Computed values

PET-OMat-S (machine-learned potential) run on Fe3B2 (iron boride) in P4/mbm, tetragonal, at a pressure of 6 GPa finished: volume = 8.4 Å³/atom
SevenNet-l3i5 (machine-learned potential) run on ScIn2GaN4 (scandium indium gallium nitride) in Cmmm, orthorhombic finished: volume = 11.9 Å³/atom
DFT (PBEsol) run on zircon-type yttrium orthovanadate, -1% biaxial strain parallel to (100) finished: calculated E_g = 2.91 eV [expt.: unstrained YVO4 (zircon, I41/amd): band gap 3.8 eV (single crystal, optical absorption and reflectance)]
DFT (PBEsol) run on PbZn6Te7 in R3m finished: reciprocal of the direction-averaged inverse hole effective mass = 0.313 m_0